- alpha-SnS (Pnma), (010) surface, 8.1 Å film: HSE06@PBE electron affinity 3.88 eV; vs experiment: SnS (Pnma): electron affinity = 3.65 eV (single crystal, 300 K, XPS and IPES)
- cristobalite-type boron arsenate (100) (I-4), 4.5 Å film: PBE E_vac − E_VBM 6.43 eV
- Mo2 Re2 S5 Se3 (Pm): r2SCAN+rVV10 DOS near EF (about ±0.4 eV) 0.401 states/eV per atom
- Cd4 Hg1 S1 Se5 Zn1 (P1): Stillinger-Weber (force field) bulk modulus 57 GPa
- IrCu (P4/mmm), (110) surface, 3.8 Å film: PBE work function Φ 5.27 eV
- PtTe2 (platinum ditelluride) (P-3m1): PET-MAD-S 1.6 (machine-learned potential) (remark: doubtful: it relaxed to a cell whose proportions differ from the given one's by over 8%) atomic volume 26.5 Å³ per atom; vs experiment: volume = 24.43 Å³/atom (diffraction)
- PaCl5 (C2/c), neutral Cl vacancy (site 1 of 3), 36-atom cell: r2SCAN+D3(BJ)-ATM total magnetization of the cell 1 Bohr magnetons, max. atomic spin moment ms 0.249 Bohr magnetons
- Ga5 In1 P6 (P1), neutral Ga vacancy defect (site 4 of 5), 24-atom cell, from the pure elements: PBE formation energy 4.00 eV